Calculations on Pd₃Al (space group Pm-3m) with EAM (force field) yield a V/N of 15.2 A^3/atom. With PBEsol, we obtain for alpha-quartz SiO2 (space group P3221) (+2% uniaxial strain along [11-20]) a V/N of 13.1 A^3/atom. In experiments on unstrained SiO2 (P3221), the volume is 13.03 Å³/atom (diffraction). With PBEsol, we obtain for HfMoS₄ (space group P-4m2) a density ρ of 6.117 g cm⁻³, an average nearest-neighbor distance of 2.512 Å, an a-axis lattice constant of 4.243 Å, a lattice constant c of 6.071 Å and a mean distance between the molybdenum site and the 4 closest atoms of 2.478 Å. With PBEsol, we obtain for YVAs₂ (space group P4/mmm) a V/N of 20.3 A^3/atom. Calculations on ordered GaSe₀.₈₇₅S₀.₁₂₅ (space group P3m1) (+1% biaxial strain in (0001), no Poisson relaxation) with PBE+D3(BJ) yield a strain energy of 1.480 meV atom⁻¹ and a mean in-plane stress σ∥ (positive = tensile) of 1.139 GPa. With PBEsol, we obtain for HfGe₂SiO₈ (space group Pmmm) (uniaxial strain ε = +0.5% along [001]) a V/N of 9.9 A^3/atom. With PBEsol, we obtain for Mg4CdZnAs4 (space group Pm) (-1.5% biaxial strain in the (100) plane) a CBM effective mass of 0.21 m₀. With PET-OMAD-S (machine-learned potential), we obtain for SnWS₄ (space group Imma) (ε_biax = +1% in the (001) plane) a V/N of 22.4 A^3/atom. With AM05, we obtain for RuNiAg (space group Fmm2) a magnetic moment of 0.34 μB per atom. Calculations on Al₃As₂Bi (space group P3m1) with PBEsol0 yield a computed bandgap energy of 1.00 eV. Calculations on hexagonal close-packed iridium (ε_biax = +2% in the (0001) plane) with GFN1-xTB (tight binding) yield a V/N of 15.6 A^3/atom. Measurements on unstrained Ir (Fm-3m) find a volume of 14.15 Å³/atom (diffraction). Calculations on GaAlN2 (space group P3m1) (-3% biaxial strain in the (0001) plane) with PBEsol (remark: without LO-TO splitting) yield a highest phonon wavenumber at q = 0 (without LO–TO splitting) of 728 1/cm. With PBEsol, we obtain for PbCdGeS₄ (space group I-4) a computed minimum direct energy gap of 2.288 eV. Calculations on ordered W₀.₅Mo₀.₅Se₂ (space group P-3m1) with PBE yield a computed bandgap energy of 0.88 eV. Measurements on W0.5Mo0.5Se2 (monolayer, P63/mmc) find an optical gap of 1.65 eV (monolayer, 12 K, photoluminescence). Calculations on Ga2PAs (space group F-43m) with PET-OMat-S (machine-learned potential) yield a V/N of 22.3 A^3/atom. With PET-MAD-S 1.6+D3(BJ) (machine-learned potential), we obtain for ordered Cd₀.₅Zn₀.₅Te (space group P-4m2) a lowest zone-center optical phonon frequency (negative if imaginary) of 47.08 1/cm.